First-principles data

tremolite (Ca2Mg5Si8O24H2) / r2SCANh / volume 11.0 A^3/atom; vs experiment: volume 11.04 Å³/atom (diffraction)
chiolite (Al3Na5F14) / DFT (PBEsol) / volume 11.7 A^3/atom; vs experiment: volume 11.63 Å³/atom (diffraction)